crystal  symmetry  observed  method  spin magnetisation [T]
Mn$_{3}$Al$_{5}$  I4/mmm  -  r²SCAN+SOC  0.29
MoMnFe$_{2}$  F$\bar{4}$3m  -  r²SCAN+SOC  1.37
TaMn2Ga5  I4/mmm  -  r²SCAN+SOC  0.60
spinel CdCr$_{2}$S$_{4}$  -  saturation moment per atom 0.8571 μB  r²SCAN+SOC  0.51
Fr$_{2}$KGdAt$_{6}$  Fm$\bar{3}$m  -  r²SCAN+SOC  0.15
MnCr$_{2}$Se$_{4}$  Fd$\bar{3}$m  -  r²SCAN+SOC  0.85
Fe2RhSi  F-43m  -  r²SCAN+SOC  1.23
VCoRhGa  F$\bar{4}$3m  -  r²SCAN+SOC  0.45
Mn$_{3}$Co$_{20}$B$_{6}$  Fm$\bar{3}$m  Mn3Co20B6 (alloy, Fm-3m): saturation moment per atom 0.6931 μB (6 K, SQUID magnetometry)  r²SCAN+SOC  1.53
γ′-Fe$_{3}$NiN  -  saturation moment per atom 1.44 μB  r²SCAN+SOC  1.92
TaNiIrAl  F$\bar{4}$3m  -  r²SCAN+SOC  0.19
Sc$_{11}$Fe$_{4}$  Fm$\bar{3}$m  -  r²SCAN+SOC  0.08